hexagonal GeSb4Te7 (space group P-3m1) was studied in rev-vdW-DF2, where its mean atomic volume equals 31.6 Å^3/atom.
HgZnS2 (space group P3m1) was studied in PET-OMAD-S+D3(BJ) (machine-learned potential), where its mean atomic volume equals 21.4 Å^3/atom.
When HfPtSi (Pnma) is measured, the volume is 15.91 Å³/atom (diffraction). HfPtSi (space group Pnma) was studied in PBE, where its mean atomic volume equals 16.2 Å^3/atom.
Within PBEsol, Pb2TiSnO6 (space group Pmm2) (6 GPa) is found to have a mean atomic volume of 12.6 Å^3/atom.
Cd2SeTe (space group R-3m) was studied in LDA, where its mean atomic volume equals 24.2 Å^3/atom.
Experimentally, unstrained TiN (Fm-3m) has a volume of 9.51 Å³/atom (diffraction). Within MEAM (force field), rock-salt TiN (space group Fm-3m) (+2.4% biaxial strain in the (001) plane) is found to have a mean atomic volume of 10.0 Å^3/atom.
Within MACE-MPA-0+D3(BJ) (machine-learned potential), In3Al2N5 (space group I-4m2) is found to have a mean atomic volume of 13.3 Å^3/atom.
Within MACE-MPA-0 (machine-learned potential), In2Al3NP4 (space group Cm) (biaxially strained by +1% in the (010) plane) is found to have a mean atomic volume of 20.4 Å^3/atom.